First-principles data

In2AlPSb2 in Cm, at 4 GPa | HSE | calculated band gap: 1.27 eV
BeZn5SSe5 in Pm | AM05 | calculated band gap: 1.61 eV
rhombohedral Ni₃Pd₂Sn₂ in R3̄m | HISS+SOC | calculated band gap: 0.00 eV
rhombohedral InNZr₂ in R3̄m | MS0 | calculated band gap: 0.00 eV
tetragonal Ba₃O₆Sc₂ in I4/mmm | GW (G₀W₀@HSE06) | calculated band gap: 3.63 eV
rhombohedral GaIn₃SSe₃ in R3m, [11̄00], [0001] shear strain component = +3% | PBE0 | calculated band gap: 1.87 eV
MgTe in F-43m, -3.6% uniaxial strain along [001] | DSH | calculated band gap: 3.64 eV; vs experiment: unstrained MgTe (F-43m): band gap = 3.67 eV (2 K)
orthorhombic HfO₄Sn in Cmmm | mTASK | calculated band gap: 4.10 eV
tetragonal LaNNiSi in P4/nmm | PBEsol+DMFT | calculated band gap: 0.00 eV
trigonal TaV₂ in P3̄m1 | LDA | calculated band gap: 0.00 eV; vs experiment: TaV2 (C-15, Fd-3m): band gap = 0 eV (a metal, no gap)
rhombohedral BInPSb in R3m, -1.5% axial strain in the [0001] direction | HSE | calculated band gap: 1.15 eV
orthorhombic Mo₂W in Cmmm | HISS | calculated band gap: 0.00 eV
monoclinic Bi₂Na₃SbTe₆ in C2/m | HSE | calculated band gap: 1.36 eV
monoclinic AsAuSn in C2 | TASK | calculated band gap: 0.20 eV
monoclinic PtS₂Se₂Ti in C2/m, constrained to the SnPtS₂Se₂ lattice | LDA | calculated band gap: 0.00 eV
orthorhombic AsAuCa in Amm2 | HSE | calculated band gap: 0.00 eV